{"formula": "KGe₃As₃", "sg": "C2/m", "xc": "r2SCAN+rVV10", "V/N [Å³ per atom]": 26.4}
{"formula": "Pb2ZnSeF4", "sg": "Imm2", "xc": "r²SCAN", "V/N [Å³ per atom]": 18.9}
{"formula": "FeZn₃O₄", "sg": "Pmn2₁", "xc": "r2SCAN+U", "V/N [Å³ per atom]": 12.0}
{"formula": "Ba2LaAlO5", "sg": "Pbcm", "xc": "HSE", "V/N [Å³ per atom]": 15.9}
{"formula": "NbGa₂₄B₇N₃₂", "sg": "P1", "xc": "r²SCAN", "V/N [Å³ per atom]": 10.5}
{"formula": "ZrLu₂CaSeS₅", "sg": "Cm", "xc": "r²SCAN", "V/N [Å³ per atom]": 25.3}
{"formula": "Zr₅Sb₄", "sg": "P6₃/mcm", "xc": "r²SCAN", "V/N [Å³ per atom]": 22.2}
{"formula": "Ba5MgSc2W2O15", "sg": "R-3m", "xc": "HSE", "V/N [Å³ per atom]": 13.7}
{"formula": "Ti₂ScMgCN₃", "sg": "P4/mmm", "xc": "r²SCAN", "V/N [Å³ per atom]": 10.2}
{"formula": "Os₂CeB₂", "sg": "Fddd", "xc": "r²SCAN", "V/N [Å³ per atom]": 14.9}
{"formula": "BeLi₂GeSe₄", "sg": "I-4", "xc": "r2SCAN+rVV10", "V/N [Å³ per atom]": 21.3}
{"formula": "Mg4Ni3Ga2O10", "sg": "P-1", "xc": "HSE", "V/N [Å³ per atom]": 9.6}
{"formula": "TcBi₁₄PbAs₈S₁₂", "sg": "Cm", "xc": "r2SCAN+rVV10", "V/N [Å³ per atom]": 26.1}
{"formula": "Nb₂S", "sg": "Fmm2", "xc": "r2SCAN+D4", "V/N [Å³ per atom]": 16.7}
{"formula": "Bi₂B₃Br₃", "sg": "P1", "xc": "r2SCAN+rVV10", "V/N [Å³ per atom]": 27.5}
{"formula": "Zn₂Si₅O₁₂", "sg": "P1", "xc": "r²SCAN", "V/N [Å³ per atom]": 13.3}
{"formula": "Rh₂Te₃O₉", "sg": "Pnma", "xc": "r²SCAN", "V/N [Å³ per atom]": 13.2}
{"formula": "MgSi₂B₁₂", "sg": "C2/m", "xc": "r²SCAN", "V/N [Å³ per atom]": 9.4, "measured": "MgSi2B12 (Pnma): volume = 9.35 Å³/atom (diffraction)"}
{"formula": "Ca₂BaCsSiAs", "sg": "P4/nmm", "xc": "r²SCAN", "V/N [Å³ per atom]": 35.5}
{"formula": "Tl₄La₃Na", "sg": "Im-3m", "xc": "r²SCAN", "V/N [Å³ per atom]": 30.7}
{"formula": "TcW₇TaLu₁₅O₄₈", "sg": "P1", "xc": "r²SCAN", "V/N [Å³ per atom]": 11.9}
{"formula": "MgCa₂Si₃", "sg": "Pnnm", "xc": "GGA-PBEsol", "V/N [Å³ per atom]": 21.3}
{"formula": "ordered Ga₀.₅Al₀.₅Sb", "sg": "R3m", "xc": "r²SCAN", "V/N [Å³ per atom]": 29.2}
{"formula": "Ta₂In₅La₅Sr₄O₂₄", "sg": "P1", "xc": "r²SCAN", "V/N [Å³ per atom]": 14.2}
{"formula": "OsNi₇O₈", "sg": "Fmm2", "xc": "r2SCAN+U", "V/N [Å³ per atom]": 9.4}
{"formula": "TaNi₃Li₃O₇", "sg": "R3", "xc": "r2SCAN+U+rVV10", "V/N [Å³ per atom]": 9.0}
{"formula": "SnSe₂", "sg": "C2/m", "xc": "r2SCAN+rVV10", "V/N [Å³ per atom]": 27.4, "measured": "SnSe2 (P-3m1): volume = 25.74 Å³/atom (diffraction)"}
{"formula": "Hf₂Si₂AsTe", "sg": "Pmma", "xc": "r²SCAN", "V/N [Å³ per atom]": 19.1}
{"formula": "Bi₂SF₄", "sg": "C2/m", "xc": "r2SCAN+rVV10", "V/N [Å³ per atom]": 16.1}
{"formula": "HfGe₂MoTe₃O₂F₁₆", "sg": "C2", "xc": "r2SCAN+rVV10", "V/N [Å³ per atom]": 15.3}
{"formula": "Mo₃TiTe₈", "sg": "P-3m1", "xc": "r2SCAN+D4", "V/N [Å³ per atom]": 26.2}
{"formula": "Al₂Zn₃Cd₂Hg₂Ni₆", "sg": "Cmmm", "xc": "r²SCAN", "V/N [Å³ per atom]": 14.5}